First-principles data

We ran r2SCAN+D3(BJ) on ordered In<sub>0.125</sub>Ga<sub>0.875</sub>Se<sub>0.625</sub>S<sub>0.375</sub> (P3m1, no. 156) and found that its calculated smallest valence-to-conduction band gap at the same k-point is 1.436 eV.
When Cs<sub>2</sub>PoI<sub>6</sub> (Fm-3m, no. 225) is calculated with optB88-vdW (remark: doubtful: it includes the strain energy of another functional's geometry), the formation enthalpy is -1.25 eV per atom.
We ran PET-MAD-S 1.6 (machine-learned potential) on ordered Ta<sub>0.75</sub>Nb<sub>0.25</sub> (Cmcm, no. 63) and found that its mean atomic volume is 18.2 Å3/atom.
When SnHgSeTe (Amm2, no. 38) is calculated with rVV10, the formation enthalpy is -0.12 eV per atom.
When Al<sub>2</sub>Ga<sub>4</sub>N<sub>5</sub>P (Cm, no. 8) is calculated with r2SCAN meta-GGA, the median energy of optical excitations is 7.093 eV.
We ran r2SCAN meta-GGA on Sn<sub>3</sub>In<sub>2</sub>Pd<sub>3</sub> (R-3m, no. 166) and found that its lattice constant a is 6.668 Å, its unit cell dimension c is 12.81 Å, its density ρ is 9.137 g cm⁻³, its mean distance to the closest neighbouring atom is 2.875 Å, its shortest bond length from In to its first coordination sphere is 2.875 Å and its d<sub>max</sub> from In to its first coordination shell is 2.875 Å.
We ran WC on ordered In<sub>0.25</sub>Al<sub>0.75</sub>P (I4/mmm, no. 139) and found that its DOS within ~0.2 eV of E<sub>F</sub> is 0.428 states/eV per atom.
When nickel diselenide (NiSe<sub>2</sub>) (P6<sub>3</sub>mc, no. 186) is calculated with HISS, the calculated E<sub>gap</sub> is 0.00 eV.
When NiCo<sub>4</sub>Fe<sub>5</sub> (P4/mmm, no. 123) is calculated with r2SCAN meta-GGA (remark: doubtful: it includes the strain energy of another functional's geometry), the formation enthalpy is -0.16 eV per atom.
When NbNaS<sub>2</sub> (P-6m2, no. 187) (-3% biaxial strain in the (0001) plane) is calculated with HSE06 hybrid DFT, the mean atomic volume is 16.9 Å3/atom. Experiment gives unstrained NbNaS2 (P63/mmc) a volume of 17.81 Å³/atom (diffraction).
We ran OFR2 on Mo2N (P-31m) and found that its formation enthalpy is -0.40 eV per atom. Experiment gives Mo2N (phase not stated) a formation enthalpy of -19.5 kcal/mol (298.15 K, combustion calorimetry).
We ran GAM on Pt5GeP (P4/mmm) and found that its formation enthalpy is -0.41 eV per atom.
We ran HSE06+D3 on β-acetonitrile (C<sub>2</sub>H<sub>3</sub>N) (at 4 GPa) and found that its electron effective mass m* is 0.93 m_0.
We ran optPBE-vdW on Pt<sub>2</sub>MoSe<sub>5</sub>Te (Cm, no. 8) and found that its mean atomic volume is 24.4 Å3/atom.
When WTa<sub>2</sub>HfC<sub>3</sub> (R3m, no. 160) is calculated with PET-OMat-S (machine-learned potential), the bulk elastic modulus is 261 GPa.
We ran HSE06 hybrid DFT on calcium hydride (CaH<sub>2</sub>) (Fm-3m, no. 225) and found that its density ρ is 1.750 g cm⁻³, its mean distance to the closest neighbouring atom is 2.350 Å, its lattice constant a is 5.426 Å and its shortest distance between calcium and a neighbouring atom is 2.350 Å. Experiment gives CaH2 (Pnma) a density of 1.9 g/cm³ (298 K).
When Mg<sub>2</sub>BeSeTe<sub>2</sub> (Imm2, no. 44) (-1.2% biaxial strain in the (010) plane) is calculated with HSE06 hybrid DFT, the lattice constant a is 4.116 Å, the lattice parameter b is 13.02 Å, the unit cell dimension c is 5.982 Å, the density ρ is 4.058 g cm⁻³, the mean distance to the closest neighbouring atom is 2.456 Å and the shortest bond length from Te to its first coordination sphere is 2.434 Å.
When A15 PtMo<sub>3</sub> (Pm-3n, no. 223) (at 10 GPa) is calculated with HSE12s, the calculated E<sub>gap</sub> is 0.00 eV. Measurements on PtMo3 (A15, Pm-3n) at ambient pressure find a band gap of 0 eV (a metal, no gap).
When Y4N3 (R-3m) (at 16 GPa) is calculated with rSCAN (remark: doubtful: the average over energy may be far from the value at the Fermi level itself, and can even change the other way), the DOS within ~0.2 eV of E<sub>F</sub> is 0.226 states/eV per atom.
When Al<sub>3</sub>Ni<sub>3</sub>Co<sub>2</sub> (Amm2, no. 38) (at 5 GPa) is calculated with BEEF-vdW, the magnetic moment is 0.15 μB per atom.
We ran r2SCAN meta-GGA on Al<sub>2</sub>Ni<sub>9</sub>Si (P4/mmm, no. 123) (at 3 GPa) and found that its (V − V<sub>0</sub>)/V<sub>0</sub> is -1.350 %.
When W<sub>2</sub>ZnNd<sub>2</sub>Pb<sub>2</sub>O<sub>12</sub> (R-3, no. 148) is calculated with LDA+U+SOC, the magnetic moment is 0.31 μB per atom.
When AuNi<sub>2</sub>Cu<sub>9</sub> (P4/mmm, no. 123) is calculated with GGA-PBEsol, the mean atomic volume is 11.7 Å3/atom.
We ran PET-OMAD-S+D3(BJ) (machine-learned potential) on matlockite-type BaFI and found that its mean atomic volume is 26.7 Å3/atom. When BaFI (P4/nmm) is measured, the volume is 28.74 Å³/atom (diffraction).